First-principles data

DFT (PBEsol) run on Al₂BaB₂O₇ (space group R32), biaxially strained by +3% in the (0001) plane finished: lowest q = 0 optical phonon frequency ν_opt (minus sign if imaginary) = 59.87 cm^-1, ε∞ (isotropic average) = 2.540, polarization-averaged long-wavelength refractive index = 1.594, optical birefringence (extraordinary minus ordinary) = -0.114 [observed: unstrained Al2BaB2O7 (R32): electronic permittivity 2.46 (in the basal plane, square of the refractive index at the longest measured wavelength)]
PET-OMat-S (machine-learned potential) run on GeSi3 (space group P3m1) finished: lowest q = 0 optical phonon frequency ν_opt (minus sign if imaginary) = 92.58 cm^-1